Benchmark for C6H10ClN3 (C2/c)

### Volume
| source | value | notes |
|---|---|---|
| r2SCAN+rVV10 | 9.53 Å³/atom | calculated |
| lab | 10.27 Å³/atom | 273 K, diffraction |